We ran PET-MAD-S 1.6 (machine-learned potential) on Ir4HgGa3 (space group P4/mmm) and found that its volume per atom is 14.7 Å3/atom.

We ran mBEEF on orthorhombic Sn4Se3Te (space group No. 65) (+1.2% biaxial strain in the (010) plane) and found that its volume per atom is 29.1 Å3/atom.

We ran DFT-r2SCAN on BaSBr (space group C2/m) (remark: doubtful: two programs disagree under PBEsol) and found that its hole conductivity effective mass (directional harmonic mean) is 2.762 mₑ.

When monoclinic Y3CoTe (yttrium cobalt telluride) (space group No. 11) is calculated with DFT-r2SCAN, the calculated VBM–CBM gap is 0.00 eV.

When tetragonal Ce2IrRh5B2 (cerium iridium rhodium boride) (space group No. 139) is calculated with DFT-PBEsol, the volume per atom is 14.7 Å3/atom.

When high-temperature cubic Ni3Sn is calculated with OFR2, the D(E) averaged from about 0.2 eV below to about 0.2 eV above EF is 0.696 states/eV per atom and the avg. Fermi velocity vF is 4.680 10⁵ m/s.

When tetragonal Fe-Co-Ni compound FeCoNi2 (space group No. 139) is calculated with optPBE-vdW, the net magnetic moment μ is 1.39 Bohr magnetons per atom.

We ran Tersoff (force field) on wurtzite beryllium oxide (space group No. 186) (-2.4% uniaxial strain along [1-100]) and found that its volume per atom is 7.3 Å3/atom. Experiment gives unstrained BeO (P63mc) a volume of 6.90 Å³/atom (diffraction).